Calculated properties

PBEsol gives wurtzite cadmium sulphide [#186] (under biaxial strain of -1.2% in the (0001) plane) (remark: doubtful) a ⟨ε∞⟩ of 6.289 and a long-wavelength refractive index n∞ averaged over polarisation directions of 2.508. Measurements on unstrained CdS (P63mc) find a refractive index of 2.5 (average index). Measurements on unstrained CdS (wurtzite, P63mc) find an electronic permittivity of 5.2 (298 K).

LDA predicts that ScGa2AlN4 [P-42m] (at 16 GPa) has a ⟨ε∞⟩ of 5.824.

LDA gives InAlN₂ [#156] (ε_biax = +1.5% in the (0001) plane, all other strains zero) (remark: doubtful) a ⟨ε∞⟩ of 6.186.

PBE predicts that InGaAlP₃ [#156] (remark: doubtful) has a ⟨ε∞⟩ of 10.08 and a long-wavelength refractive index n∞ averaged over polarisation directions of 3.174.

LDA gives In₂AlP₂As [#156] (remark: doubtful) a ⟨ε∞⟩ of 12.78 and a long-wavelength refractive index n∞ averaged over polarisation directions of 3.575.

PBEsol gives MgCdZnO₃ [#156] (under biaxial strain of +1% in the (112̄0) plane) (remark: doubtful) a ⟨ε∞⟩ of 5.143 and a long-wavelength refractive index n∞ averaged over polarisation directions of 2.268.

PBE+D4 gives cadmium(II) bromide [#186] a ⟨ε∞⟩ of 4.167, a long-wavelength refractive index n∞ averaged over polarisation directions of 2.041 and an optical birefringence (extraordinary minus ordinary) of -0.169. In the lab, CdBr2 (R-3m) shows a refractive index of 2.027 (at 589 nm, middle principal value).

r²SCAN predicts that rock-salt barium telluride has a ⟨ε∞⟩ of 5.306, a long-wavelength refractive index n∞ averaged over polarisation directions of 2.303 and an optical birefringence (extraordinary minus ordinary) of 0.000. Experiment gives it an electronic permittivity of 5.66 (rock-salt) and a refractive index of 2.52 (at 535 nm).

PBE predicts that tetragonal NaTaO3 [P4/mbm] has a ⟨ε∞⟩ of 5.281, a long-wavelength refractive index n∞ averaged over polarisation directions of 2.298 and an optical birefringence (extraordinary minus ordinary) of 0.004.

PBE predicts that B3 lithium chloride has a ⟨ε∞⟩ of 2.448, a long-wavelength refractive index n∞ averaged over polarisation directions of 1.565 and an optical birefringence (extraordinary minus ordinary) of 0.000. In the lab, LiCl (Fm-3m) shows a refractive index of 1.662 (at 589 nm, 298 K). In the lab, LiCl (NaCl structure, Fm-3m) shows an electronic permittivity of 2.75 (290 K).

PBE predicts that ScGaN₂ [#166] has a ⟨ε∞⟩ of 8.843.

r2SCAN+D3(BJ) predicts that BN [F-43m] (at 1.5 GPa) has a ⟨ε∞⟩ of 4.443, a long-wavelength refractive index n∞ averaged over polarisation directions of 2.108 and an optical birefringence (extraordinary minus ordinary) of 0.000. Experiment gives BN (F-43m) at ambient pressure an electronic permittivity of 4.5. Experiment gives BN (hexagonal layered (hBN), P63/mmc) at ambient pressure a size of the birefringence of 0.9 (single crystal, at 250 nm, optically negative, imaging spectroscopic ellipsometry). Experiment gives BN (zinc blende, F-43m) at ambient pressure a refractive index of 2.1 (300 K, infrared).

PBE+D3(BJ) predicts that tetragonal lanthanum oxychloride [#129] has a ⟨ε∞⟩ of 4.288, a long-wavelength refractive index n∞ averaged over polarisation directions of 2.071 and an optical birefringence (extraordinary minus ordinary) of -0.060.

PBE gives wurtzite zinc telluride [#186] (under biaxial strain of +1.6% in the (0001) plane) (remark: doubtful) a ⟨ε∞⟩ of 8.914. Experiment gives unstrained ZnTe (F-43m) an electronic permittivity of 7.28 (300 K).

PBEsol predicts that IGZO [#160] (under biaxial strain of +2.4% in the (0001) plane) (remark: doubtful) has a ⟨ε∞⟩ of 4.692 and a long-wavelength refractive index n∞ averaged over polarisation directions of 2.166. Experiment gives unstrained InGaZnO4 (phase not stated) an electronic permittivity of 3.6.

PBEsol gives InGa₃P₄ [#160] (under biaxial strain of -1.5% in the (0001) plane) (remark: doubtful) a ⟨ε∞⟩ of 10.84 and a long-wavelength refractive index n∞ averaged over polarisation directions of 3.292.

PBEsol gives K₄BeP₂ [#166] (remark: doubtful) a ⟨ε∞⟩ of 4.417 and a long-wavelength refractive index n∞ averaged over polarisation directions of 2.102.

PBEsol predicts that O3-type sodium cobalt oxide (+2% [11̄00] uniaxial strain) (remark: doubtful) has a ⟨ε∞⟩ of 8.375 and a long-wavelength refractive index n∞ averaged over polarisation directions of 2.894.

PBE gives AgCd₂CCl [#74] (chemically ordered, Ima2) (remark: doubtful) a ⟨ε∞⟩ of 8.762 and a long-wavelength refractive index n∞ averaged over polarisation directions of 2.960.

PBEsol predicts that Al₄PAs₃ [#25] (under biaxial strain of +2% in the (001) plane) (remark: doubtful) has a ⟨ε∞⟩ of 9.396 and a long-wavelength refractive index n∞ averaged over polarisation directions of 3.065.

PBEsol predicts that kalsilite KAlSiO₄ [#159] (ε_biax = -3% in the (0001) plane, all other strains zero) has a ⟨ε∞⟩ of 2.538, a long-wavelength refractive index n∞ averaged over polarisation directions of 1.593 and an optical birefringence (extraordinary minus ordinary) of 0.003. Experiment gives unstrained KAlSiO4 (kaliophilite) a refractive index of 1.532 (at 589 nm, single tabulated index) and a size of the birefringence of 0.005 (single crystal, at 589 nm).

PBE gives KLaSn2O6 [P4/mmm] a ⟨ε∞⟩ of 4.745 and a long-wavelength refractive index n∞ averaged over polarisation directions of 2.178.

PBE predicts that anatase titania [#141] has a ⟨ε∞⟩ of 6.603, a long-wavelength refractive index n∞ averaged over polarisation directions of 2.570 and an optical birefringence (extraordinary minus ordinary) of -0.111. In the lab, it shows an electronic permittivity of 6.25 (anatase, at 600 nm), a refractive index of 2.5 (anatase, visible light, approximate average value) and a size of the birefringence of 0.073 (anatase, at 589 nm).

LDA gives InAl₂Sb₃ [#119] (remark: doubtful) a ⟨ε∞⟩ of 13.78.